{"compound": "Cd4S3Te", "space_group": "Cm", "system": "-1.5% uniaxial strain along [100]", "method": "DFT-HSE06", "maximum first-shell S–neighbour separation r_max [Å]": 2.606, "average lateral strain [%]": 0.518}
{"compound": "CuCdAlS₃", "space_group": "Cm, #8", "method": "DFT-r2SCAN", "bulk modulus B0 [GPa]": 76}
{"compound": "Ga₃AlBP₅", "space_group": "R3m, #160", "system": "ε_[11-20] = -0.75%, uniaxial", "method": "DFT-HSE06", "volume [Å³/atom]": 18.6}
{"compound": "Pt₄Ag", "space_group": "R-3m, #166", "method": "HISS", "volume [Å³/atom]": 15.4}
{"compound": "CdMnP", "space_group": "P4/nmm, #129", "method": "PBEsol+SOC", "magnetization M [Bohr magnetons per atom]": 1.07}
{"compound": "Ba₃ZrTi₂O₉", "space_group": "P-3m1, #164", "method": "SevenNet-0 (machine-learned potential)", "ΔHf [eV atom⁻¹]": -3.17}
{"compound": "Cs2CaMgI2Br4", "space_group": "I4/mmm", "method": "DFT-HSE06", "theoretical min. direct gap [eV]": 4.563}
{"compound": "CsZn₄BiAs₂", "space_group": "P4/mmm, #123", "method": "DFT-PBEsol", "remark": "without LO-TO splitting", "maximum zone-center phonon frequency (no LO-TO splitting) [cm⁻¹]": 209}
{"compound": "La₂SH₄", "space_group": "R-3m, #166", "method": "r²SCAN+SOC", "ΔHf [eV atom⁻¹]": -1.21}
{"compound": "BeZn₄S₃Te₂", "space_group": "R3m, #160", "method": "DFT-PBEsol", "second-order elastic constant C13 [GPa]": 38.69, "second-order elastic constant C33 [GPa]": 131.0, "second-order elastic constant C44 [GPa]": 26.20, "isotropic Poisson ratio (VRH)": 0.303, "longitudinal wave velocity of the polycrystalline aggregate [km/s]": 4.665, "transverse acoustic velocity vT in polycrystalline form [km/s]": 2.482}
{"compound": "NiAl₇", "space_group": "Fm-3m, #225", "method": "EAM (force field)", "wavenumber of the lowest-lying optical phonon at the Brillouin zone centre (negative if imaginary) [cm⁻¹]": 115.2}
{"compound": "Hf₂Au₃", "space_group": "P4/nmm, #129", "system": "fixed Ti₂Au₃ cell", "method": "LDA (VWN)", "mean density of states in a window of roughly ±0.2 eV centred on EF [states/eV per atom]": 0.365}
{"compound": "WC-type ruthenium monoboride", "system": "(10-10) biaxial strain, ε∥ = +2%, ε⊥ = 0", "method": "DFT-r2SCAN", "average distance from each atom to its closest neighbor [Å]": 2.201, "shortest Ru–neighbor distance in the first coordination shell [Å]": 2.201, "maximum first-shell Ru–neighbour separation r_max [Å]": 2.213}
{"compound": "Be₂Zn₃CdS₄Te₂", "space_group": "P1, #1", "method": "DFT-r2SCAN", "electron band mass [m₀]": 0.21}
{"compound": "Rb2PdCd2Cl8", "space_group": "C2/m", "method": "WC", "electron band mass [m₀]": 2.74}
{"compound": "Rh₄Sn₃Pb₅", "space_group": "P-43m, #215", "system": "ε_[110] = +1.2%, uniaxial", "method": "AM05", "volume [Å³/atom]": 22.6}
{"compound": "ordered Sc₀.₅In₀.₅N", "space_group": "R3m, #160", "method": "DFT (LDA)", "volume [Å³/atom]": 14.6}
{"compound": "Ra₂SrHf₂O₇", "space_group": "I4/mmm, #139", "method": "DFT-HSE06", "theoretical min. direct gap [eV]": 5.269}
{"compound": "ordered Ga₀.₅Al₀.₅Bi", "space_group": "R3m, #160", "method": "WC", "mean density of states in a window of roughly ±0.2 eV centred on EF [states/eV per atom]": 0.062}
{"compound": "TiSn₃S₅Se₃", "space_group": "R3m, #160", "method": "MACE-MPA-0 (machine-learned potential)", "ΔHf [eV atom⁻¹]": -0.56}
{"compound": "LaHf₂Zn", "space_group": "P4/mmm, #123", "method": "DFT-PBEsol", "ΔHf [eV atom⁻¹]": 0.04}
{"compound": "Sr₂Au₃Pb", "space_group": "R-3m, #166", "method": "DFT-HSE06", "wavenumber of the lowest-lying optical phonon at the Brillouin zone centre (negative if imaginary) [cm⁻¹]": 34.30}
{"compound": "CuSn₂GaO₄", "space_group": "C2/m, #12", "system": "ε_[001] = +3%, uniaxial", "method": "DFT-HSE06", "a [Å]": 11.83, "unit cell dimension b [Å]": 3.226, "c [Å]": 6.333, "calculated density [g cm⁻³]": 6.123, "average distance from each atom to its closest neighbor [Å]": 1.966, "shortest Ga–neighbor distance in the first coordination shell [Å]": 1.908}
{"compound": "ScTiRh₄Ge₄", "space_group": "Cmmm, #65", "method": "DFT-HSE06", "theoretical Eg [eV]": 0.00}
{"compound": "ordered CaS₀.₅Se₀.₅", "space_group": "R-3m, #166", "system": "+1.5% (0001) biaxial strain", "method": "DFT-r2SCAN", "(0001) out-of-plane strain [%]": -1.049}
{"compound": "MgNiO₂", "space_group": "Pmmm, #47", "system": "ε_[001] = -4.5%, uniaxial", "method": "DFT-HSE06", "volume [Å³/atom]": 8.9}
{"compound": "Nb₂Fe₃Co", "space_group": "R-3m, #166", "method": "HSE03", "remark": "doubtful", "volume [Å³/atom]": 14.3}
{"compound": "MgCd₂WO₆", "space_group": "R3, #146", "system": "at p = 10 GPa", "method": "DFT-r2SCAN", "remark": "without LO-TO splitting", "maximum zone-center phonon frequency (no LO-TO splitting) [cm⁻¹]": 868}
{"compound": "infinite-layer CaCuO₂", "system": "+1.6% (110) biaxial strain", "method": "MS-PBEl", "mean density of states in a window of roughly ±0.2 eV centred on EF [states/eV per atom]": 0.175, "Fermi velocity averaged over the Fermi surface [10⁵ m/s]": 6.861, "energy relative to the unstrained structure [meV atom⁻¹]": 4.266, "mean in-plane normal stress in the tension-positive convention [GPa]": 3.789}
{"compound": "Ruddlesden-Popper Ba₂ZrO₄", "space_group": "I4/mmm, #139", "system": "-1.5% (001) biaxial strain", "method": "RS-DDH+SOC", "theoretical min. direct gap [eV]": 5.571}
{"compound": "gallium nitride (GaN)", "space_group": "R3m, #160", "measured": "GaN (P63mc): volume = 11.52 Å³/atom (diffraction)", "method": "MACE-MPA-0 (machine-learned potential)", "volume [Å³/atom]": 11.7}
{"compound": "aluminum tantalate (AlTaO₄)", "space_group": "P2/c, #13", "method": "DD-RSH-CAM", "theoretical min. direct gap [eV]": 6.805}